| crystal | symmetry | system | measured | theory | remark | result |
|---|---|---|---|---|---|---|
| monoclinic Sc3BiSeTe5 | Cm, #8 | ε_biax = -1% in the (100) plane | - | r²SCAN+rVV10 | - | cell volume per atom 29.9 A^3/atom |
| trigonal CsInW2O8 | P-3m1, #164 | ε_biax = -1% in the (10-10) plane | - | WC | - | cell volume per atom 20.2 A^3/atom |
| MoSi2-type Ti2Pd | - | - | - | r2SCAN | - | Debye temperature from elastic constants 404.3 K |
| ScZrN | P-6m2 | +1.5% biaxial strain in the (11-20) plane, other dimensions held | - | PET-MAD-S 1.6 (machine-learned potential) | without LO-TO splitting | ω_max(Γ) 534 cm^-1 |
| tetragonal LuZrTaO6 | P4_2nm, #102 | - | - | r2SCAN | - | lowest optical phonon frequency at Γ (imaginary shown as negative) 66.65 cm^-1; average high-frequency dielectric constant 4.609; n∞ (orientational average) 2.147; linear birefringence (e-ray index minus o-ray index) 0.104 |
| chalcopyrite MgSiP2 | - | - | volume 20.65 Å³/atom (diffraction) | LDA | - | cell volume per atom 20.3 A^3/atom |
| tetragonal IrNi4Zn5 | P4/mmm, #123 | - | - | HISS | - | calculated energy band gap 0.00 eV |
| Zn3In2O6 | R3m | +3% biaxial strain in the (0001) plane, other dimensions held | - | HSE06 | - | lowest optical phonon frequency at Γ (imaginary shown as negative) 58.34 cm^-1 |
| Mo2RuRh3Si2 | I4mm | -2.4% uniaxial strain along [110], other dimensions held | - | v2-sregTM | - | DOS within ~0.2 eV of EF 0.447 states/eV per atom |
| Mg2Cu3As | R-3m | - | - | HISS | - | cell volume per atom 15.2 A^3/atom |
| GeTiO4 | C2221 | - | - | r2SCAN | - | heat of formation -2.46 eV/atom |
| rhombohedral C3GeSi10 | R3m, #160 | - | - | HSE06 | - | calculated energy band gap 0.00 eV |
| Ba2MgS3 | Immm | - | - | WC | doubtful: it includes the strain energy of another functional's geometry | heat of formation -1.78 eV/atom |
| monoclinic Li2CuVS3Se | Cm, #8 | - | - | MACE-MPA-0 (machine-learned potential) | - | cell volume per atom 25.4 A^3/atom |
| orthorhombic In5GaP5Sb | Pmm2, #25 | - | - | GFN1-xTB (tight binding) | without LO-TO splitting | ω_max(Γ) 354 cm^-1 |
| SnSiGe4N8 | Pm | - | - | PBEsol | - | aggregate compressional wave velocity VP 6.677 km s⁻¹; vt (polycrystal) 3.640 km s⁻¹; Debye temperature from elastic constants 519.7 K |